First-principles data

trigonal ordered W<sub>0.25</sub>Mo<sub>0.75</sub>N (space group No. 164); GGA-PBE; mean density of states in a window of roughly ±0.2 eV centred on E<sub>F</sub>: 0.371 states/eV per atom
ordered MoS<sub>0.5</sub>Se<sub>1.5</sub>, nanosheet, in-plane strain: +2.25%, biaxial; r²SCAN; softest optical mode frequency at q = 0 (negative if unstable): 111.6 cm-1
CsCl-type AgLi (space group Pm-3m); PBEsol+D3(BJ); bulk modulus: 63 GPa
trigonal ordered NbS<sub>1.5</sub>Se<sub>0.5</sub> (space group No. 156); PBE+D3(BJ); mean atomic volume: 19 Å^3/atom
rhombohedral InAl<sub>3</sub>SbAs<sub>3</sub> (space group No. 160); GGA-PBE; ρ<sub>calc</sub>: 4.239 g/cm³; average nearest-neighbor distance: 2.533 Å; a-axis lattice constant: 4.211 Å; c lattice constant: 82.99 Å; average of the 4 shortest interatomic distances from the Sb site: 2.706 Å
hexagonal TiMoN<sub>2</sub> (space group No. 187), +1.6% equibiaxial strain in (0001); CHGNet 0.3.0 (machine-learned potential); energy difference ΔE with respect to the unstrained lattice: 6.221 meV/atom; mean biaxial stress (tension positive): 5.989 GPa
ZrSn3S8, sheet, -2.4% biaxial strain in its plane; GGA-PBEsol; m<sub>e</sub>*: 0.32 m_e
hexagonal TaTiN<sub>2</sub> (space group No. 174); PET-OMAD-S (machine-learned potential); mean atomic volume: 11 Å^3/atom
ScAlO3 (space group R3c); PW91; bulk modulus: 180 GPa; vs lab value: ScAlO3 (orthorhombic perovskite, Pnma): bulk modulus 218 GPa (298 K)
trigonal WMoSeTe<sub>3</sub> (space group No. 156), -1.6% equibiaxial strain in (0001); rev-vdW-DF2; calculated minimum direct band gap: 0.860 eV
monoclinic Ti<sub>2</sub>TaNbN<sub>4</sub> (space group No. 10); PET-MAD-S 1.6 (machine-learned potential); softest optical mode frequency at q = 0 (negative if unstable): -226.6 cm-1
cubic lead hafnium oxide (PbHfO<sub>3</sub>) (space group No. 221), lattice fixed to that of PbTiO<sub>3</sub>; PBE0; calculated VBM–CBM gap: 4.1 eV; vs lab value: unstrained PbHfO3 (perovskite, Pbam): band gap 3.4 eV (optical measurement)